{"compound": "NO3Pa2", "space_group": "No. 115", "method": "DFT (r2SCAN)", "largest atomic magnetic moment [μ_B]": 0.37, "saturation magnetization [T]": 0.15, "spin polarization ratio at the Fermi energy (absolute value) [%]": 90, "energy gain of the FM state over the most stable alternative spin configuration [meV per magnetic atom]": 18}
{"compound": "TaVH3", "space_group": "P4/nmm", "system": "compare: mixture", "method": "LDA against the same mixture", "LDA energy relative to the mixture of competing phases [meV per atom]": 17}
{"compound": "AlHTi2Zr", "space_group": "No. 123", "method": "DFT (r2SCAN)", "mean atomic volume [Å3/atom]": 14.8}
{"compound": "Ba2Mg", "space_group": "No. 140", "method": "DFT (r2SCAN)", "formation energy [eV per atom]": 0.01}
{"compound": "TlIn3Br4", "space_group": "Amm2", "method": "DFT (r2SCAN)", "electron density-of-states effective mass [m_0]": 0.42, "m*_e along the lightest axis [m_0]": 0.18, "electron effective mass in the heaviest direction [m_0]": 0.37, "energy separation to the next conduction band at the CBM [eV]": 1.06, "hole density-of-states effective mass [m_0]": 0.72, "effective hole mass m_h* along the direction of smallest mass [m_0]": 0.20}
{"compound": "CsF6LuRb2", "space_group": "No. 86", "method": "DFT (r2SCAN)", "calculated VBM–CBM gap [eV]": 5.98}
{"compound": "BrFPb", "space_group": "No. 129", "method": "DD-RSH-CAM with spin-orbit coupling", "calculated excess of the smallest direct bandgap over the fundamental bandgap at the DD-RSH-CAM level [eV]": 0.00}
{"compound": "hexagonal Na3Sb", "lab value": "band gap 1.1 eV (hexagonal, n-type photocathode)", "method": "hybrid DFT (HSE06)", "calculated smallest valence-to-conduction band separation at the same k-point [eV]": 1.04, "bandgap calculated with spin–orbit coupling (SOC) [eV]": 0.84}
{"compound": "Bi3CuLi2Ti3", "space_group": "No. 193", "method": "r2SCAN+rVV10", "formation energy [eV per atom]": -0.27}
{"compound": "B2O3", "space_group": "No. 145", "method": "r2SCAN+rVV10", "magnetic moment per atom [μB per atom]": 0.00}
{"compound": "SrNi2Si", "space_group": "Pmmn", "method": "r2SCAN+rVV10", "magnetic moment per atom [μB per atom]": 0.00}
{"compound": "PtSi3P2", "space_group": "P1", "method": "r2SCAN+rVV10 with independent particles and HSE06's gap, at long wavelengths", "long-wavelength birefringence in the independent-particle approximation": 0.199, "static refractive index in the independent-particle approximation": 3.88}
{"compound": "Ba2Br6Hg", "space_group": "No. 225", "method": "DFT (r2SCAN)", "volumetric mass density [g/cc]": 5.42, "formation energy with respect to competing phases [meV per atom]": 168, "cohesive energy of the solid [eV per atom]": 3.11}
{"compound": "ordered Ta0.5Nb0.5TeI", "space_group": "No. 44", "method": "r2SCAN+rVV10", "calculated smallest valence-to-conduction band separation at the same k-point [eV]": 0.20}
{"compound": "CsRbPd2Te4", "space_group": "C2221", "system": "temperature: 400", "method": "r2SCAN+rVV10", "lattice thermal conductivity along the c axis at 400 K (BTE, r2SCAN) [W/(m·K)]": 0.28}
{"compound": "BI5Pb", "space_group": "No. 85", "method": "r2SCAN+rVV10", "hole effective mass in the heaviest direction [m_0]": 1.35, "VB1–VB2 splitting at the VBM [eV]": 0.00, "closest approach in energy of the next band to the lowest conduction band in the vicinity of the CBM [eV]": 0.00, "minimum energy spacing between the highest and second-highest valence bands near the band edge [eV]": 0.00, "electron DOS effective mass m*_DOS (limited) [m_0]": 1.97}
{"compound": "Hg4Sr", "space_group": "No. 74", "method": "DFT (r2SCAN)", "mean atomic volume [Å3/atom]": 26.9}
{"compound": "BaCs4I6", "space_group": "No. 139", "method": "hybrid DFT (HSE06)", "calculated VBM–CBM gap [eV]": 4.03}
{"compound": "PbTeO3", "space_group": "P21/c", "lab value": "PbTeO3 (C2/c): volume 17.46 Å³/atom (295 K, diffraction)", "method": "r2SCAN+rVV10", "mean atomic volume [Å3/atom]": 17.2}
{"compound": "B4Ru4ScY", "space_group": "No. 22", "method": "DFT (r2SCAN)", "formation energy [eV per atom]": -0.57}
{"compound": "HNbSbTe", "space_group": "No. 160", "method": "DFT (PBE)", "mean atomic volume [Å3/atom]": 21.4}
{"compound": "AsMnTi", "space_group": "No. 62", "method": "DFT (r2SCAN)", "formation energy [eV per atom]": -0.76}
{"compound": "Cu2Si2Sr", "space_group": "No. 139", "lab value": "volume 17.64 Å³/atom (diffraction)", "method": "DFT (PBE)", "mean atomic volume [Å3/atom]": 17.6}
{"compound": "Be3CuNiZn", "space_group": "No. 160", "method": "DFT (r2SCAN)", "mean atomic volume [Å3/atom]": 9.7}
{"compound": "CInSc2", "space_group": "No. 194", "method": "r2SCAN+rVV10, from the optical spectrum", "ħω_p (Drude) [eV]": 4.12}
{"compound": "Br2Cl2Cu3Rb", "space_group": "No. 5", "method": "DD-r2SCANH with spin-orbit coupling", "DD-r2SCANH minimum direct gap minus fundamental gap [eV]": 0.51}
{"compound": "InPd2Tb2", "space_group": "No. 71", "method": "a learned potential, at 300 K with vibrations, on a structure that the potential relaxed and DFT didn't", "V(300 K) from an ML potential including phonons [Å3/atom]": 21.92}
{"compound": "AgAlS2", "space_group": "No. 156", "system": "start: r²SCAN", "lab value": "AgAlS2 (I-42d): band gap 3.13 eV (single crystal, room-temperature gap)", "method": "GW (G₀W₀@r2SCAN)", "calculated VBM–CBM gap [eV]": 3.08}
{"compound": "CoN3Sr3", "space_group": "No. 176", "method": "DFT (r2SCAN)", "volumetric mass density [g/cc]": 4.56, "formation energy with respect to competing phases [meV per atom]": -2, "cohesive energy of the solid [eV per atom]": 4.20}
{"compound": "H4Pd4RhSc", "space_group": "No. 65", "method": "DFT (r2SCAN)", "electron-phonon resistivity at 300 K [μΩ cm]": 63.7}
{"compound": "GeRb2S3", "space_group": "No. 12", "lab value": "volume 30.40 Å³/atom (296 K, diffraction)", "method": "r2SCAN+rVV10", "mean atomic volume [Å3/atom]": 30.0}
{"compound": "AsPo3Th", "space_group": "No. 129", "method": "r2SCAN+rVV10, for the best-conducting or the mean polarisation", "lowest plasmon energy for the electric field along the most conductive direction or averaged over directions [eV]": 14.85}